NiMnF6 (space group R-3, No. 148); r²SCAN+U; largest site-resolved magnetic moment 2.56 μB; saturation magnetization 0.64 T; energy change from FM to the most stable non-FM ordering 5 meV per magnetic atom; vs measured: saturation moment per atom = 0.569 μB (LiSbF6 type, 4.2 K, magnetization vs 1/H)
La4InSb2 (space group I-42d, No. 122); r²SCAN+rVV10 (remark: the magnetic order is undecided); largest site-resolved magnetic moment 0.07 μB; saturation magnetization 0.03 T; magnitude of the spin polarisation P at the Fermi energy 10 %; energy change from FM to the most stable non-FM ordering 1 meV per magnetic atom
PtVO4 (space group Cmmm, No. 65); r²SCAN+U; largest site-resolved magnetic moment 0.84 μB; saturation magnetization 0.00 T; energy change from FM to the most stable non-FM ordering -17 meV per magnetic atom
Cr2GeTeO8 (space group Cmmm); r²SCAN+U; largest site-resolved magnetic moment 2.37 μB; saturation magnetization 0.00 T; energy change from FM to the most stable non-FM ordering -20 meV per magnetic atom
Mn3O5(OH) (space group Pnma); DFT-r2SCAN; largest site-resolved magnetic moment 3.10 μB; saturation magnetization 0.00 T; energy change from FM to the most stable non-FM ordering -68 meV per magnetic atom
GdPd2Al3 (space group P6/mmm); DFT-r2SCAN (remark: the magnetic order is undecided); largest site-resolved magnetic moment 7.11 μB; saturation magnetization 0.00 T; magnitude of the spin polarisation P at the Fermi energy 0.00 %; energy change from FM to the most stable non-FM ordering -4 meV per magnetic atom
Na3HgF7 (space group P1, No. 1); DFT-r2SCAN (remark: the magnetic order is undecided); largest site-resolved magnetic moment 0.55 μB; saturation magnetization 0.00 T; energy change from FM to the most stable non-FM ordering -1 meV per magnetic atom
VMn2B4 (space group Immm, No. 71); DFT-r2SCAN; largest site-resolved magnetic moment 2.29 μB; saturation magnetization 0.93 T; magnitude of the spin polarisation P at the Fermi energy 19 %; energy change from FM to the most stable non-FM ordering 61 meV per magnetic atom
KBaGa (space group P-3m1, No. 164); DFT-r2SCAN (remark: the magnetic order is undecided); largest site-resolved magnetic moment 0.02 μB; saturation magnetization 0.02 T; magnitude of the spin polarisation P at the Fermi energy 22 %
orthorhombic lutetium nickelate; DFT-r2SCAN; largest site-resolved magnetic moment 1.33 μB; saturation magnetization 0.23 T; energy change from FM to the most stable non-FM ordering 12 meV per magnetic atom; vs measured: ordered moment = 1.4 μB (for Ni, the larger of two Ni sites' moments, at 2 K, by neutron diffraction, on a powder)
CePd5Al2 (space group I4/mmm, No. 139); r²SCAN+rVV10 (remark: the magnetic order is undecided); largest site-resolved magnetic moment 0.77 μB; saturation magnetization 0.07 T; magnitude of the spin polarisation P at the Fermi energy 57 %; vs measured: saturation moment per atom = 0.25 μB (tetragonal ZrNi2Al5-type, single crystal, in a saturating field, 0.3 K, capacitive Faraday magnetometry)
MnVO4 (space group Cmcm, No. 63); DFT-r2SCAN; largest site-resolved magnetic moment 3.25 μB; saturation magnetization 0.00 T; energy change from FM to the most stable non-FM ordering -65 meV per magnetic atom
C15 ZrCo2; DFT-r2SCAN; largest site-resolved magnetic moment 1.39 μB; saturation magnetization 0.56 T; magnitude of the spin polarisation P at the Fermi energy 33 %; energy change from FM to the most stable non-FM ordering 49 meV per magnetic atom
Mn3Fe3Ga2 (space group P-4m2, No. 115); DFT-r2SCAN; largest site-resolved magnetic moment 3.55 μB; saturation magnetization 0.82 T; magnitude of the spin polarisation P at the Fermi energy 32 %; energy change from FM to the most stable non-FM ordering -39 meV per magnetic atom
Li5NiMn2O8 (space group C2/m, No. 12); r²SCAN+U (remark: the magnetic order is undecided); largest site-resolved magnetic moment 2.61 μB; saturation magnetization 0.62 T; energy change from FM to the most stable non-FM ordering 0.0 meV per magnetic atom
La2MnO2Se2 (space group Cmc21, No. 36); DFT-r2SCAN; largest site-resolved magnetic moment 4.23 μB; saturation magnetization 0.00 T; energy change from FM to the most stable non-FM ordering -70 meV per magnetic atom
MnV2O5 (space group Cmcm, No. 63); DFT-r2SCAN; largest site-resolved magnetic moment 3.71 μB; saturation magnetization 0.00 T; energy change from FM to the most stable non-FM ordering -13 meV per magnetic atom
A-site-ordered perovskite LaMn3Cr4O12; DFT-r2SCAN; largest site-resolved magnetic moment 3.30 μB; saturation magnetization 0.00 T; energy change from FM to the most stable non-FM ordering -18 meV per magnetic atom
MgMn6Sn6 (space group P6/mmm, No. 191); DFT-r2SCAN; largest site-resolved magnetic moment 3.68 μB; saturation magnetization 0.00 T; magnitude of the spin polarisation P at the Fermi energy 0.00 %; energy change from FM to the most stable non-FM ordering -34 meV per magnetic atom; vs measured: ordered moment = 2.29 μB (single crystal, for Mn, 5 K, single-crystal neutron diffraction)
Mn2V3O8 (space group P63mc, No. 186); r²SCAN+rVV10; largest site-resolved magnetic moment 3.82 μB; energy change from FM to the most stable non-FM ordering -20.8 meV per magnetic atom
RuNbO4 (space group I41md); DFT-r2SCAN (remark: the magnetic order is undecided); largest site-resolved magnetic moment 0.59 μB; saturation magnetization 0.17 T; magnitude of the spin polarisation P at the Fermi energy 100 %; energy change from FM to the most stable non-FM ordering 4 meV per magnetic atom
Ca4MnTiO8 (space group Cmmm, No. 65); r²SCAN+U; largest site-resolved magnetic moment 2.48 μB; saturation magnetization 0.00 T; energy change from FM to the most stable non-FM ordering -11 meV per magnetic atom
NiV3O8 (space group P1, No. 1); r²SCAN+U (remark: the magnetic order is undecided); largest site-resolved magnetic moment 1.66 μB; saturation magnetization 0.26 T; energy change from FM to the most stable non-FM ordering 0.0 meV per magnetic atom
MgFe2O4 (space group Fd-3m); DFT-r2SCAN; largest site-resolved magnetic moment 3.92 μB; saturation magnetization 0.00 T; energy change from FM to the most stable non-FM ordering -26 meV per magnetic atom; vs measured: ordered moment = 2.48 μB (spinel, for Fe, Fe3+ on octahedral B site, 14 mol% Mg on A sites, neutron diffraction), saturation magnetisation = 0.138 T (spinel, 298 K, depends on heat treatment)
V2Mn3Ga (space group Cmmm, No. 65); DFT-r2SCAN; largest site-resolved magnetic moment 3.16 μB; saturation magnetization 0.59 T; magnitude of the spin polarisation P at the Fermi energy 39 %
CuNi2SeO6 (space group P1); r²SCAN+U; largest site-resolved magnetic moment 1.67 μB; saturation magnetization 0.00 T; energy change from FM to the most stable non-FM ordering -21 meV per magnetic atom
SrZnMoF7 (space group P21/c, No. 14); DFT-r2SCAN (remark: the magnetic order is undecided); largest site-resolved magnetic moment 1.68 μB; saturation magnetization 0.00 T; energy change from FM to the most stable non-FM ordering -1 meV per magnetic atom
NiSc7Br12 (space group R-3, No. 148); DFT-r2SCAN (remark: the magnetic order is undecided); largest site-resolved magnetic moment 0.52 μB; saturation magnetization 0.02 T; energy change from FM to the most stable non-FM ordering 0.0 meV per magnetic atom
infinite-layer CaCuO2; DFT-r2SCAN; largest site-resolved magnetic moment 0.47 μB; saturation magnetization 0.00 T; energy change from FM to the most stable non-FM ordering -40 meV per magnetic atom; vs measured: ordered moment = 0.51 μB (for Cu)
Ag6MoCl12 (space group R-3); DFT-r2SCAN (remark: the magnetic order is undecided); largest site-resolved magnetic moment 0.59 μB; saturation magnetization 0.00 T; magnitude of the spin polarisation P at the Fermi energy 66 %; energy change from FM to the most stable non-FM ordering -1 meV per magnetic atom